Computed values

- CsCoScTe₃ (space group #63): r2SCAN+rVV10 shifted to the HSE06 gap calculated absorption edge offset above Eg 0.08 eV, absorption threshold for vertical transitions at α = 10 μm⁻¹ 2.02 eV
- lead telluride (space group #194): DFT-HSE06 calculated energy gap 1.52 eV [experiment: PbTe (rock salt, Fm-3m): band gap = 0.19 eV (4 K, earlier experiment)]
- C₉H₆BrNO₂ (space group #14): r2SCAN+rVV10 formation energy -0.23 eV per atom
- Sc11Ir4Ga9 (space group Cmmm): DFT-r2SCAN Ga 4p electron count per atom (filled states) 2.4, occupied Ga 4p band center relative to the Fermi level -2.60 eV
- BiSc₆Se₄ (space group #63): DFT-r2SCAN mean Bader basin volume V_Bader of Bi 41.7 Å^3, mean Bader basin volume V_Bader of Sc 13.4 Å^3, mean Bader basin volume V_Bader of Se 29.2 Å^3
- Mn₃NpO₆F₂ (space group #12): DFT-HSE06 calculated energy gap 1.73 eV
- Ca3AlP3 (space group Pnma): DFT-r2SCAN distance between the nearest aluminum and phosphorus atoms 2.40 Å, distance between the nearest calcium and phosphorus atoms 2.83 Å
- Ti₂Mn₅AlB₂ (space group #127): DFT-r2SCAN volume magnetization μ0M 0.88 T, spin polarization at the Fermi level -68 %
- Sr₂Pd₆PTe (space group #59): DFT-r2SCAN DOS at EF 0.32 per eV per atom
- La₆SbP₂S₃ (space group #12): r2SCAN+rVV10 incompressibility 76 GPa
- Ba₆SeS₃Cl₂ (space group #12): r2SCAN+rVV10 average volume per atom 32.6 Å³/atom
- Hf9In2Ga (space group P4/mmm): DFT-r2SCAN wavelength at the reflectance minimum 730 nm, R_min at the reflectivity dip 60 %
- Sr₂PdAuP₂ (space group #187): DFT-r2SCAN average partial charge on strontium by Bader partitioning 1.45 e, average partial charge on palladium by Bader partitioning -0.56 e, average partial charge on gold by Bader partitioning -0.62 e, average partial charge on phosphorus by Bader partitioning -0.87 e
- CoZn (space group #129): DFT-r2SCAN real relative permittivity (n² − k²) at 633 nm -6.0, imaginary permittivity ε″ at 633 nm 18
- Cd₄TeSe₂S (space group #121): r2SCAN+rVV10 shear elastic modulus 14.6 GPa, Young's modulus E 40.2 GPa, Poisson coefficient 0.37, ρ_calc 5.51 g cm⁻³, modulus of hydrostatic compression 52.9 GPa, universal anisotropy index A^U 1.3
- C₁₄H₁₄O₃S (space group #2): r2SCAN+rVV10 average volume per atom 9.1 Å³/atom